DFT results

Compound, Symmetry, System, Functional, Remark, Volume [Å³ per atom], experimental value
rhombohedral In₅PAs₄, R3m, -, r2SCAN meta-GGA, -, 27.9, -
tetragonal KAlSiO₄, I4̄, under biaxial strain of +3.6% in the (110) plane, r2SCAN meta-GGA, -, 16.1, unstrained KAlSiO4 (P63): volume 14.32 Å³/atom (diffraction)
orthorhombic Cu₂MnTiS₂Se₂, Fmm2, -, r²SCANh, not the ground state, 20.9, -
Cu3TaS4, P-43m, -, r2SCAN meta-GGA, -, 18.6, -
rhombohedral barium calcium tantalum oxide (BaCa₂Ta₂O₈), R3m, -, WC, -, 15.4, -
tetragonal RuIr intermetallic, P4/nmm, -, DFT-LDA, -, 13.5, -
tetragonal MoRu₄Al₃ intermetallic, P4/mmm, -, r²SCAN+rVV10, -, 13.6, -
hexagonal tin iron germanide (SnFe₃Ge₂), P6/mmm, -1% [112̄0] uniaxial strain, SevenNet-l3i5 (machine-learned potential), -, 15.3, -